{"formula": "BaMg2Sb2", "sg": "P-3m1", "case": "-0.8% biaxial strain in the (0001) plane", "xc": "PBEsol", "volume [Å^3/atom]": 31, "experiment": "unstrained BaMg2Sb2 (P-3m1): volume = 31.92 Å³/atom (diffraction)"}